Simulation summary

Within LDA, L21 ZrCu₂In (at 6 GPa) is found to have an electronic density of states near the Fermi level (within about 0.2 eV) of 0.306 states/eV per atom and an average vF of 7.242 10⁵ m/s.
Within r²SCANh, zinc germanate in Imma is found to have a calculated band gap of 2.68 eV. Measurements on Zn2GeO4 (R-3) find a band gap of 4.4 eV (powder, diffuse reflectance).
WGe in P213 (-4.5% uniaxial strain along [111], other dimensions held) was studied in SevenNet-l3i5 (machine-learned potential), where its lowest zone-center optical phonon frequency (negative if imaginary) equals 66.76 cm⁻¹.
GaAlAsSb in P3m1 was studied in PET-MAD-S 1.6 (machine-learned potential), where its Voigt–Reuss–Hill shear modulus equals 34.75 GPa, its Young's modulus (Voigt–Reuss–Hill average) equals 86.95 GPa, its elastic tensor component C11 equals 108.9 GPa, its elastic tensor component C12 equals 35.27 GPa, its elastic tensor component C13 equals 28.48 GPa and its elastic tensor component C33 equals 122.0 GPa.
tricobalt nitride in P6₃22 (under biaxial strain of -1.5% in the (11-20) plane) was studied in PBEsol (remark: without LO-TO splitting), where its highest optical phonon frequency at Γ equals 616 cm⁻¹.
cuprous oxide in Pn-3m (under biaxial strain of +3% in the (111) plane) was studied in r2SCAN (remark: without LO-TO splitting), where its highest optical phonon frequency at Γ equals 643 cm⁻¹. In the lab, unstrained Cu2O (Pn-3m) shows a highest zone-centre phonon of 79 meV (Γ4- (Γ15-) mode).
Within SevenNet-l3i5 (machine-learned potential), Cr₁₀MnCu in C2/m is found to have a polycrystalline transverse sound velocity of 2.873 km/s and an elastic-constant Debye temperature TD of 426.2 K.
CaLaRuCu in Amm2 was studied in PBEsol, where its incompressibility equals 58 GPa.
Ti₂S in P6₃/mmc was studied in HISS, where its lowest zone-center optical phonon frequency (negative if imaginary) equals 131.7 cm⁻¹.
Within r²SCAN+D3(BJ)-ATM, BeAg₂GeS₄ in I-4 (strained +1.12% in shear between [110] and [001]) is found to have an average high-frequency dielectric constant of 6.452 and a directionally averaged long-wavelength refractive index of 2.540.
Ca₂Rh₂Hg in Immm (at the lattice parameters of Ca₂Rh₂Zn) was studied in r2SCAN, where its electronic density of states near the Fermi level (within about 0.2 eV) equals 0.486 states/eV per atom.
Within PET-OMat-S (machine-learned potential), YPt₃B₂ in P6/mmm is found to have an E_form of -0.57 eV per atom.
Within r2SCAN, Ru₃CdSiGe in I4/mmm is found to have a calculated band gap of 0.00 eV.
Al4SnSiTe2 in I-4 was studied in PET-OMat-S (machine-learned potential), where its lowest zone-center optical phonon frequency (negative if imaginary) equals 62.60 cm⁻¹.
Within r²SCANh, SrCaPbSnO₆ in Pc is found to have a ΔH_mix relative to Sr₂PbSnO₆ (P21/c) and Ca₂PbSnO₆ (P21/c) of 7.785 meV/atom.
paraelectric barium aluminate was studied in r²SCAN+D3(BJ)-ATM (remark: without LO-TO splitting), where its highest optical phonon frequency at Γ equals 977 cm⁻¹.
SnB₂O₃Cl₂ in P31m was studied in rVV10, where its calculated lowest direct band-gap energy E_dir equals 3.248 eV.
Within PBEsol, Y₇ScO₄ in C2 is found to have a mean atomic volume of 18.9 Å^3/atom.
Within PBEsol, aluminum antimonide in P6₃/mmc (under biaxial strain of -1% in the (0001) plane) is found to have a calculated band gap of 0.00 eV. In experiments on unstrained AlSb (F-43m), the band gap is 1.62 eV (300 K).
Within HSE06, Ba₄GeS₅ in I4 (at 2 GPa) is found to have a calculated lowest direct band-gap energy E_dir of 3.017 eV.
Within MACE-MPA-0 (machine-learned potential), Hf₂PdAl₃ in R-3m is found to have an E_form of -0.64 eV per atom.
Within PBEsol, Sr₂RuGa in R3m is found to have a mean atomic volume of 31.7 Å^3/atom.
Within HSE06, LaNi₂Ga₂ in I4/mmm is found to have a lowest zone-center optical phonon frequency (negative if imaginary) of 52.98 cm⁻¹.
HfZr₂SnC₄ in P3m1 was studied in PBEsol (remark: without LO-TO splitting), where its highest optical phonon frequency at Γ equals 663 cm⁻¹.